Calculated properties

Compound; Symmetry; Case; Functional; Volume per atom [Å³/atom]; measured
CsLaSTe; R3m; -2.4% biaxial strain in the (0001) plane; N12; 36; -
ordered Rb0.5Na0.5CuH2; F-43m, no. 216; -; PET-OMat-S (machine-learned potential); 14; -
NaHSe; P21/m, no. 11; -; PET-MAD-S 1.6 (machine-learned potential); 19; -
C22H8NiO6S12; P21/c, no. 14; under 3 GPa pressure; r2SCAN+D3(BJ); 12; C22H8NiO6S12 (P21/c) at ambient pressure: volume = 14.38 Å³/atom (290 K, diffraction)
Zr6FeGaSn; P-6, no. 174; -; mBEEF; 20; -
Pt3Pd2Cu; P-3m1, no. 164; under 3 GPa pressure; mBEEF; 14; -
FeNi2Al4; I4/mmm, no. 139; -; r2SCAN-L; 13; -
PdIn6; P4/mmm, no. 123; -; LDA+SOC; 23; -
AlB2-type TaB2; P6/mmm; -; r2SCAN meta-GGA; 9; volume = 8.90 Å³/atom (diffraction)
AuCl3; P21/c, no. 14; -; r2SCAN+rVV10; 25; volume = 26.81 Å³/atom (diffraction)
AgCu2Cl4; P-42m, no. 111; under 1 GPa pressure; MACE-MPA-0 (machine-learned potential); 24; -
Ta2Nb7; C2/m, no. 12; under 6 GPa pressure; HSE12s; 17; -
PtS; P42/m; -2% biaxial strain in the (100) plane; HSE06 hybrid DFT; 17; unstrained PtS (P42/mmc): volume = 18.36 Å³/atom (diffraction)
Mg3Pt2Cd2; R-3m, no. 166; -; DFT (PBEsol); 19; -
ordered ZrAuAl0.25Ga0.75; P-43m, no. 215; +3% [001] uniaxial strain; r2SCAN meta-GGA; 21; -
Mg3PN3; P63/mmc; at 4.5 GPa; SCAN; 12; -